First-principles data

crystal	symmetry	case	experimental value	theory	remark	calculated band gap [eV]
Rb4IrO4	C2/m, #12	-	-	evGW0@r2SCAN	-	3.23
SrPtCd6	P4/mmm, #123	-	-	r2SCAN	-	0.00
MgHg2S2Se	Cmc21, #36	-	-	TPSSh	-	1.40
Rh3CuAl4	Pmmm	-	-	HSE06	-	0.00
LiC2N3	Cmcm	-	-	TASK	-	5.15
MnFe4Pd2Ni	P4/mmm	+1.2% uniaxial strain along [100]	-	TPSS	-	0.00
strontium dihydride	P63/mmc, #194	-	-	DSH	-	2.92
hexagonal close-packed argon	-	-	Ar (solid, Fm-3m): band gap 14.16 eV (4.2 K, exciton absorption series limit)	evGW0@PBEsol	-	13.82
Bi6S2Te7	C2/m	-4.5% biaxial strain in the (100) plane	-	GW (G₀W₀@r2SCAN)	-	1.00
BaLaC	P4/nmm, #129	on the lattice of BaLaO	-	HSE06	-	0.00
YZnIn	P-62m, #189	-	-	HSE06	-	0.00
SnHg3Se2Te2	Cmm2	-	-	r2SCAN	doubtful: the gap is so narrow that the bands may be crossed or inverted	0.11
ZrHfO4	R-3m, #166	-	-	r2SCAN+rVV10	-	3.97
In	Im-3m	-	In (I4/mmm): band gap 0 eV (a metal, no gap)	PBEsol+D3(BJ)	-	0.00
Bi2SiN2O2	P-3m1, #164	on the lattice of Bi2CN2O2	-	SCAN	-	0.64
K2AuCuTe2	C2/m, #12	-	-	PBE0-1/3	-	3.25
Au2Pb	Fd-3m	-0.5% biaxial strain in the (001) plane	unstrained Au2Pb (Fd-3m): band gap 0 eV (a metal, no gap)	HSE06	-	0.00
LiSeAsO	Cm, #8	-	-	PBEsol	-	0.68
Ce3ZnN	P4/mmm, #123	-	-	r2SCAN	-	0.00
full-Heusler TiFe2Si	-	-	TiFe2Si (full Heusler L2_1, Fm-3m): band gap 0.4 eV (film, 300 K, optical absorption)	LDA	-	0.30
Ga4PAsSb2	Amm2, #38	at 1 GPa	-	sX-LDA	-	0.40
Fe7Sn7F34	C2/m	-	-	PBEsol0	not the ground state	2.09
BeHgZn2Se4	R3m	on the lattice of BeHgZn2S4	-	CAM-B3LYP	-	4.93
Au2In2Sb	P-3m1	+2% biaxial strain in the (0001) plane	-	LDA	-	0.00
CrB-type zirconium monosilicide	-	+0.75% uniaxial strain along [100]	unstrained ZrSi (B27, Pnma): band gap 0 eV (metallic, no gap)	HISS	-	0.00
Cd6BeS3Te4	R3m, #160	-	-	HSE06	-	0.97
alpha-gallium sesquioxide	-	-	band gap 5.1 eV (α, corundum)	QSGW	-	5.99
Ga3PAsSb	P3m1, #156	on the lattice of Al3PAsSb	-	B3LYP	doubtful: the run may have ended in a false, metastable or unconverged electronic or spin state	0.33
C8H7BrO2	P-1, #2	at 4 GPa	-	rVV10	-	1.92
Fe9Al8In4	P1, #1	+0.75% biaxial strain in the (100) plane	-	HSE06	-	0.00
Pb2BiTaO6	C2/m, #12	-1% biaxial strain in the (100) plane	-	HSE06@PBE	-	2.69
Hf2TaB6	P6/mmm, #191	-	-	HSE06	-	0.00